When Hf7N8 [P-1] is calculated with r²SCAN, the volume per atom is 12.2 Å^3/atom.

We ran r²SCAN on orthorhombic Fe3 Ga1 Ni6 [Cmmm] and found that its volume per atom is 11.2 Å^3/atom.

When orthorhombic ordered Mg$_{0.25}$Cd$_{0.75}$S [Pmn2$_{1}$] is calculated with r2SCAN+rVV10, the volume per atom is 24.4 Å^3/atom.

When monoclinic B4 Ba4 Ca1 O28 Si8 Zn1 [Cm] is calculated with PBE0, the volume per atom is 13.1 Å^3/atom.

We ran r²SCAN on cubic Ni3 Sb4 Sm3 [I-43d] and found that its volume per atom is 21.9 Å^3/atom.

When ZnSiAsP [Cc] is calculated with r²SCAN, the volume per atom is 20.1 Å^3/atom.

When orthorhombic Ge1 Rh1 Sc1 [Pnma] is calculated with r2SCAN+rVV10, the volume per atom is 16.5 Å^3/atom.

Measurements on Ge1 Hf1 Se1 (P4/nmm) find a volume of 18.61 Å³/atom (diffraction). When tetragonal Ge1 Hf1 Se1 [P4/nmm] is calculated with GGA-PBEsol, the volume per atom is 18.3 Å^3/atom.

When orthorhombic dihafnium nitride (Hf$_{2}$N) [Pnnm] (non-spin-polarized) is calculated with r2SCAN+rVV10, the volume per atom is 15.2 Å^3/atom.

When rhombohedral Ca8 In16 O31 S1 [R3m] is calculated with r2SCANh, the volume per atom is 14.3 Å^3/atom.

When cubic Al2 C1 Ir3 [P4$_{1}$32] (non-spin-polarized) is calculated with r²SCAN, the volume per atom is 12.7 Å^3/atom.

We ran r²SCAN on Nb5Ge3B [P63/mcm] and found that its volume per atom is 15.4 Å^3/atom.

When tetragonal Bi1 Pt2 Sc5 [I4/mcm] is calculated with r²SCAN, the volume per atom is 21.6 Å^3/atom.

We ran r²SCAN on hexagonal B2 Ba1 Pd8 Y1 [P6/mmm] and found that its volume per atom is 16.6 Å^3/atom.

We ran r2SCAN+U on monoclinic F16 Ge1 Mn24 O32 Si7 [Cm] and found that its volume per atom is 12.1 Å^3/atom.

We ran r²SCAN on Al32O [P-43m] (no spin) and found that its volume per atom is 15.7 Å^3/atom.